Computed values

HSE06 hybrid DFT run on Ba2SiO4 (P21/m), Ge substituting for Si, 1 in 8 finished: cell length a = 5.858 angstrom, lattice parameter b = 5.744 angstrom, lattice parameter c = 7.789 angstrom, average bond length at the dopant site (4 nearest neighbors) = 1.755 angstrom, relative change in volume per atom = 0.576 %
DFT (PBEsol) run on HfVAu4 (P4/mmm) finished: cell length a = 3.465 angstrom, lattice parameter c = 8.509 angstrom, mass density = 16.53 g/cm^3, mean distance to the closest neighbouring atom = 2.780 angstrom, shortest interatomic distance = 2.729 angstrom
r2SCAN meta-GGA run on Cu2GaBSe4 (Ama2) finished: cell length a = 7.682 angstrom, lattice parameter b = 7.704 angstrom, lattice parameter c = 10.50 angstrom, mass density = 5.596 g/cm^3, mean distance to the closest neighbouring atom = 2.196 angstrom, average distance between each Se atom and its closest neighbour = 2.108 angstrom
r2SCAN meta-GGA run on Mg3ScZr2 (C2/m), Hf substituting for Zr (next to 3 Mg, 3 Sc and 6 Zr), 1 in 12 finished: cell length a = 19.97 angstrom, lattice parameter b = 3.161 angstrom, lattice parameter c = 10.13 angstrom, average bond length at the dopant site (12 nearest neighbors) = 3.165 angstrom, relative change in volume per atom = -0.150 %
r2SCAN+rVV10 run on VSnPt₂Se₈ (#10), Nb substitutional on Sn (Nb_Sn), on 1 of 4 sublattice sites finished: cell length a = 6.429 angstrom, lattice parameter b = 3.714 angstrom, lattice parameter c = 11.02 angstrom, average bond length at the dopant site (6 nearest neighbors) = 2.599 angstrom, relative change in volume per atom = 0.133 %
r2SCAN meta-GGA run on Ag₂ZnIn₂S₅ (#8) finished: cell length a = 20.96 angstrom, lattice parameter b = 3.984 angstrom, lattice parameter c = 5.843 angstrom, mass density = 4.753 g/cm^3, mean distance to the closest neighbouring atom = 2.423 angstrom, lattice angle β of the conventional cell = 106.1 deg
r2SCAN meta-GGA run on ilmenite-type LiNbO₃, Re substitutional on Nb (Re_Nb), on 1 of 8 sublattice sites finished: cell length a = 5.199 angstrom, lattice parameter c = 14.19 angstrom, average bond length at the dopant site (6 nearest neighbors) = 1.977 angstrom, relative change in volume per atom = -0.639 %
r2SCAN meta-GGA run on BaTa2As2O11 (R-3m) finished: cell length a = 5.456 angstrom, lattice parameter c = 28.95 angstrom
r2SCAN meta-GGA run on GeCu₂O₄ (#70), Pd substitutional on Cu (Pd_Cu), on 1 of 8 sublattice sites finished: cell length a = 7.861 angstrom, lattice parameter b = 7.871 angstrom, lattice parameter c = 10.23 angstrom, average bond length at the dopant site (4 nearest neighbors) = 2.009 angstrom, relative change in volume per atom = 4.361 %
r2SCAN meta-GGA run on stannite Cu2CdSnSe4 (I-42m), Cr substituting for Cu, 1 in 10 finished: cell length a = 5.870 angstrom, lattice parameter c = 11.54 angstrom, average bond length at the dopant site (4 nearest neighbors) = 2.548 angstrom, relative change in volume per atom = 1.101 %
r2SCAN meta-GGA run on Nb₃MoN₄ (#38), C substitutional on N (C_N) (next to 1 Mo and 5 Nb), x_C = 8.33% finished: cell length a = 2.942 angstrom, lattice parameter b = 5.712 angstrom, lattice parameter c = 10.19 angstrom, average bond length at the dopant site (6 nearest neighbors) = 2.217 angstrom, relative change in volume per atom = 0.327 %
r2SCAN meta-GGA run on BaMnS₂O₈ (#148) finished: cell length a = 4.953 angstrom, lattice parameter c = 22.20 angstrom
r2SCAN meta-GGA run on ZrPdSi (#62), Cu substitutional on Pd (Cu_Pd), x_Cu = 12.5% finished: cell length a = 6.619 angstrom, lattice parameter b = 3.899 angstrom, lattice parameter c = 7.588 angstrom, average bond length at the dopant site (12 nearest neighbors) = 2.821 angstrom, relative change in volume per atom = -0.576 %
r2SCAN meta-GGA run on AuSbTe (#15), S substitutional on Te (S_Te), on 1 of 12 sublattice sites finished: cell length a = 11.96 angstrom, lattice parameter b = 4.776 angstrom, lattice parameter c = 12.49 angstrom, average bond length at the dopant site (6 nearest neighbors) = 3.130 angstrom, relative change in volume per atom = -0.970 %
r2SCAN meta-GGA run on In₂AlN₃ (#186), Ga substitutional on Al (Ga_Al), on 1 of 8 sublattice sites finished: cell length a = 3.393 angstrom, lattice parameter c = 16.69 angstrom, average bond length at the dopant site (4 nearest neighbors) = 2.037 angstrom, relative change in volume per atom = 0.312 %
r2SCAN meta-GGA run on ordered Ba₀.₅Sr₀.₅Al₂ (#216), K substitutional on Sr (K_Sr), on 1 of 4 sublattice sites finished: cell length a = 8.409 angstrom, average bond length at the dopant site (16 nearest neighbors) = 3.540 angstrom, relative change in volume per atom = 0.517 %
r2SCAN+rVV10 run on TaPtSe₂Te₂ (#164), As substitutional on Se (As_Se), on 1 of 8 sublattice sites finished: cell length a = 3.720 angstrom, lattice parameter c = 12.03 angstrom, average bond length at the dopant site (3 nearest neighbors) = 2.495 angstrom, relative change in volume per atom = -2.036 %
r2SCAN meta-GGA run on La₂AuAl₇ (#99) finished: cell length a = 4.370 angstrom, lattice parameter c = 11.01 angstrom
r2SCAN+D3(BJ) run on ordered Hf₀.₇₅Zr₀.₂₅S₁.₇₅Se₀.₂₅ (#156), I substitutional on S (I_S) (site 1 of 7), on 1 of 28 sublattice sites finished: cell length a = 3.656 angstrom, lattice parameter c = 24.02 angstrom, average bond length at the dopant site (3 nearest neighbors) = 2.960 angstrom, relative change in volume per atom = 1.653 %
r2SCAN meta-GGA run on ZrCuSi (Pnma) finished: cell length a = 6.507 angstrom, lattice parameter b = 3.925 angstrom, lattice parameter c = 7.249 angstrom
r2SCAN meta-GGA run on ordered SrPd₂Ge₁.₅Si₀.₅ (#115), Cu substitutional on Pd (Cu_Pd) (site 3 of 3), on 1 of 16 sublattice sites finished: cell length a = 4.346 angstrom, lattice parameter c = 10.26 angstrom, average bond length at the dopant site (5 nearest neighbors) = 2.437 angstrom, relative change in volume per atom = -0.577 %
r2SCAN meta-GGA run on Sr₂InSbO₆ (#12), F substitutional on O (F_O) (3-fold site), on 1 of 18 sublattice sites finished: cell length a = 10.03 angstrom, lattice parameter b = 5.761 angstrom, lattice parameter c = 5.804 angstrom, average bond length at the dopant site (2 nearest neighbors) = 2.235 angstrom, relative change in volume per atom = 2.841 %
r2SCAN meta-GGA run on TiMoCN (#164), Sn substitutional on Ti (Sn_Ti) (next to 6 N), on 1 of 8 sublattice sites finished: cell length a = 2.929 angstrom, lattice parameter c = 11.19 angstrom, average bond length at the dopant site (6 nearest neighbors) = 2.324 angstrom, relative change in volume per atom = 2.374 %
r2SCAN meta-GGA run on Ru2Cu3Al10 (P-1) finished: cell length a = 4.073 angstrom, lattice parameter b = 6.970 angstrom, lattice parameter c = 9.130 angstrom
r2SCAN meta-GGA run on CaPd₂Sn (#194) finished: cell length a = 4.566 angstrom, lattice parameter c = 9.207 angstrom, mass density = 7.423 g/cm^3, mean distance to the closest neighbouring atom = 2.780 angstrom, shortest interatomic distance = 2.718 angstrom
r2SCAN meta-GGA run on Ca₄RhAg₃ (#166) finished: cell length a = 5.113 angstrom, lattice parameter c = 24.97 angstrom, mass density = 5.172 g/cm^3, mean distance to the closest neighbouring atom = 3.031 angstrom, shortest interatomic distance = 2.972 angstrom
r2SCAN meta-GGA run on Al6NP4As (Pm) finished: cell length a = 6.512 angstrom, lattice parameter b = 3.771 angstrom, lattice parameter c = 9.230 angstrom
r2SCAN meta-GGA run on GaNbO4 (I-4), Hf substituting for Nb, 1 in 4 finished: cell length a = 5.980 angstrom, lattice parameter c = 8.565 angstrom, average bond length at the dopant site (4 nearest neighbors) = 1.926 angstrom, relative change in volume per atom = 1.776 %
r2SCAN meta-GGA run on SnHfSi₂O₇ (#5), B substitutional on Si (B_Si), x_B = 25% finished: cell length a = 6.896 angstrom, lattice parameter b = 8.892 angstrom, lattice parameter c = 4.219 angstrom, average bond length at the dopant site (4 nearest neighbors) = 1.495 angstrom, relative change in volume per atom = -9.306 %
r2SCAN meta-GGA run on Mn2CoAl (F-43m), Cu substituting for Co, 12.5% Cu finished: cell length a = 5.944 angstrom, average bond length at the dopant site (8 nearest neighbors) = 2.615 angstrom, relative change in volume per atom = 1.938 %
r2SCAN meta-GGA run on V₃Mo (#225) finished: cell length a = 6.043 angstrom
DFT (PBEsol) run on UV2O6 (P-31m) finished: cell length a = 4.927 angstrom, lattice parameter c = 4.808 angstrom [observed: a = 4.986, c = 4.755 Å (diffraction)]